Simulation summary

rVV10 gives VBr2 [P-3m1] (remark: not the ground state) a maximum local spin moment of 2.686 μB.
HISS gives zircon-type ytterbium orthovanadate(110) surface (4.9 Å film) a maximum local spin moment of 0.987 μB.
EV93 predicts that a (001)-oriented film of CuBa2P2O8 (about 13 Å thick, with Se for the outermost O) has a maximum local spin moment of 0.460 μB.
HSE06 gives cobalt pyrovanadate [C2/m] a maximum local spin moment of 2.698 μB.
HISS predicts that nickel selenite(100) surface [Pnma] (8.8 Å film) (remark: not the ground state) has a maximum local spin moment of 1.804 μB.
PBEsol predicts that FeTeO3F(001) surface [P2_1/c] (18.5 Å film) (remark: not the ground state) has a maximum local spin moment of 3.856 μB.
PBEsol gives CrZnPO5 [P-1] a maximum local spin moment of 2.362 μB.
r2SCAN predicts that Rb2CoI4 [P21/m] has a maximum local spin moment of 2.490 μB.
revM11 predicts that trivanadium heptoxide [Pmmn] has a maximum local spin moment of 1.022 μB.
HSE06 predicts that L12 InNi3 (remark: doubtful: the run may have ended in a false, metastable or unconverged electronic or spin state) has a maximum local spin moment of 0.552 μB.
r2SCAN predicts that a Cr_Cu center in delafossite copper gallium oxide (25% Cr) (remark: doubtful) has a maximum local spin moment of 3.373 μB.
PBEsol gives a neutral V_Sn center in SnGeSi4N8 [I-4] (56-atom cell) (remark: doubtful: two programs disagree under PBEsol) a maximum local spin moment of 0.449 μB.
When CsMnBr3 (P63/mmc) is measured, the ordered moment is 3.5 μB (CsNiCl3 type, for Mn, 4.5 K). MS1 predicts that cesium manganese tribromide [P6_3/mmc] (remark: not the ground state) has a maximum local spin moment of 4.496 μB.
HISS predicts that TiVLiSe4(010) surface [Cm] (3.5 Å film) has a maximum local spin moment of 1.662 μB.
HISS predicts that Gd3AlO [C222] has a maximum local spin moment of 7.094 μB.
r²SCAN+rVV10 predicts that Bi2FeF8 [C2/m] has a maximum local spin moment of 3.558 μB.
r²SCAN+D3(BJ) predicts that a Se_I center (site 2 of 2) in strontium iodide [R-3m] (1 in 16) (remark: doubtful: two programs disagree under rVV10) has a maximum local spin moment of 0.713 μB.
r²SCAN+rVV10 predicts that V2MgO2F6 [C2] has a maximum local spin moment of 0.849 μB.
PBEsol predicts that SnFe2U2(100) surface [P4/mbm] (7.2 Å film) (remark: doubtful: differences from other cells or methods may come from unequal k-meshes, smearings or other settings) has a maximum local spin moment of 1.201 μB.
LDA predicts that a neutral V_Cd center (site 2 of 3) in Cd3MgSe4 [P3m1] (32-atom cell) has a maximum local spin moment of 0.000 μB.
Measurements on Cu3Nb2O8 (P-1) find an ordered moment of 0.89 μB (for Cu, the larger of two copper sites' moments, at 1.6 K, by neutron diffraction, on a powder). r2SCAN gives Cu3Nb2O8 [P-1] (remark: not the ground state) a maximum local spin moment of 0.681 μB.
PBEsol predicts that a Hf_Gd center in half-Heusler NiGdSb (1 in 8) (remark: doubtful) has a maximum local spin moment of 6.801 μB.
HISS gives VCuK2Se4(100) surface [Fddd] (6.9 Å film) (remark: doubtful: the run may have ended in a false, metastable or unconverged electronic or spin state) a maximum local spin moment of 2.389 μB.
r2SCAN predicts that a neutral Ti vacancy in TiVO4 [Pmc21] (24-atom cell) (remark: doubtful) has a maximum local spin moment of 0.000 μB.
r²SCAN+rVV10 gives a two-dimensional crystal of Pt2MnSe6 a maximum local spin moment of 3.369 μB.
v2-sregTM gives NbVO4(001) surface [P2/c] (10.0 Å film) a maximum local spin moment of 1.757 μB.
N12 predicts that orthorhombic copper germanate [Pmma] (remark: not the ground state; doubtful) has a maximum local spin moment of 0.035 μB.
PBEsol+SOC gives Mn2GeI6 [P-31m] (remark: not the ground state) a maximum local spin moment of 4.338 μB and a max. abs. orbital moment on a single atom of 0.027 μB.
HSEsol gives CmCdO2 [P4/mmm] a maximum local spin moment of 6.506 μB.
r2SCAN gives a Cu_Ni center (next to 4 C) in NiCsC2N2Cl [I4/mmm] (1 in 4) a maximum local spin moment of 1.647 μB.
GAM predicts that Ni3Co4Fe(11-20) surface [R3m] (3.7 Å film) has a maximum local spin moment of 3.037 μB.
HSE12 gives V4MoSSe9 [R3m] a maximum local spin moment of 1.435 μB.